Simulation summary

TiAu5 (#189) by PET-OMat-S (machine-learned potential) (remark: without LO-TO splitting) → ω_max(Γ) 175 cm^-1
CsRbK2Se2 (#99) by GGA-PBEsol (remark: without LO-TO splitting) → ω_max(Γ) 149 cm^-1
TaVWRu (P4mm), -3% uniaxial strain along [110] by r²SCAN (remark: without LO-TO splitting) → ω_max(Γ) 307 cm^-1
KRbH2F4 (#97), at 8 GPa by r²SCAN (remark: without LO-TO splitting) → ω_max(Γ) 1537 cm^-1
MgRuO4F (C2/m) by GGA-PBEsol (remark: without LO-TO splitting) → ω_max(Γ) 933 cm^-1
Al5N2PAs2 (#160) by GGA-PBEsol (remark: without LO-TO splitting) → ω_max(Γ) 682 cm^-1
Mo3W3Pt2 (#155) by r²SCAN (remark: without LO-TO splitting) → ω_max(Γ) 253 cm^-1
PtMn3B2 (Fmm2) by GGA-PBEsol (remark: without LO-TO splitting) → ω_max(Γ) 562 cm^-1
wolframite-type ZnWO4, +1% uniaxial strain along [010] by HSE06 (remark: without LO-TO splitting) → ω_max(Γ) 926 cm^-1; vs measured: unstrained ZnWO4 (wolframite, P2/c): highest zone-centre phonon = 906.9 cm⁻¹ (highest Raman-active mode (Ag); infrared modes not listed, Raman spectroscopy)
W3B2 (#127) by HSE06 (remark: without LO-TO splitting) → ω_max(Γ) 605 cm^-1
CaMg2Bi2 (#164), at 2 GPa by r²SCAN (remark: without LO-TO splitting) → ω_max(Γ) 251 cm^-1
SrAl2P2 (#166), on the lattice of SrIn2P2 by PBEsol+D3(BJ) (remark: without LO-TO splitting) → ω_max(Γ) 403 cm^-1
Ag2HgSiSe4 (#121), +4.5% shear strain between [110] and [001] by PET-MAD-S 1.6 (machine-learned potential) (remark: without LO-TO splitting) → ω_max(Γ) 398 cm^-1
InGa5P3Bi3 (#156) by PET-OMat-S (machine-learned potential) (remark: without LO-TO splitting) → ω_max(Γ) 319 cm^-1
SrC2 (C2/m) by GGA-PBEsol (remark: without LO-TO splitting) → ω_max(Γ) 1878 cm^-1; vs measured: SrC2 (I4/mmm): highest zone-centre phonon = 1850 cm⁻¹ (powder)
Ir3In2Al (#123) by r²SCAN (remark: without LO-TO splitting) → ω_max(Γ) 364 cm^-1
NbRh (#123), +0.8% biaxial strain in the (100) plane by LDA (remark: without LO-TO splitting) → ω_max(Γ) 227 cm^-1
Nb2GaC MAX phase (P63/mmc) by HSE06 (remark: without LO-TO splitting) → ω_max(Γ) 662 cm^-1
C3Si5 (#160) by r²SCAN (remark: without LO-TO splitting) → ω_max(Γ) 829 cm^-1
LaIrAl6 (#123) by PET-MAD-S 1.6 (machine-learned potential) (remark: without LO-TO splitting) → ω_max(Γ) 427 cm^-1
TaWSe3S (#6), +0.75% biaxial strain in the (001) plane by r²SCAN+D3(BJ) (remark: without LO-TO splitting) → ω_max(Γ) 364 cm^-1
NbMoCN (R3m) by PET-OMat-S (machine-learned potential) (remark: without LO-TO splitting) → ω_max(Γ) 680 cm^-1
CdPbSSe (#187), on the lattice of MgPbSSe by r²SCAN+rVV10 (remark: without LO-TO splitting) → ω_max(Γ) 260 cm^-1
Sc2AlN (P63/mmc) by MACE-MPA-0 (machine-learned potential) (remark: without LO-TO splitting) → ω_max(Γ) 447 cm^-1
Cu4HgO5 (#87) by MACE-MPA-0 (machine-learned potential) (remark: without LO-TO splitting) → ω_max(Γ) 535 cm^-1
NbTi3Sb2P2 (P3m1), -1.5% uniaxial strain along [0001] by r²SCAN (remark: without LO-TO splitting) → ω_max(Γ) 414 cm^-1
Rb2Sc2F4Br3Cl (#107) by GGA-PBEsol (remark: without LO-TO splitting) → ω_max(Γ) 554 cm^-1
Ag4TeS7 (#1), +3.6% biaxial strain in the (001) plane by r²SCAN (remark: without LO-TO splitting) → ω_max(Γ) 432 cm^-1
In2Ga2As3Sb (P3m1), at 0.5 GPa by GAM (remark: without LO-TO splitting) → ω_max(Γ) 232 cm^-1
SrRu2Si2 (#139) by HSE03 (remark: without LO-TO splitting) → ω_max(Γ) 405 cm^-1
ScRhAu2 (#123), +1.5% uniaxial strain along [110] by PET-MAD-S 1.6 (machine-learned potential) (remark: without LO-TO splitting) → ω_max(Γ) 219 cm^-1
VP4 (#12) by PET-OMat-S (machine-learned potential) (remark: without LO-TO splitting) → ω_max(Γ) 452 cm^-1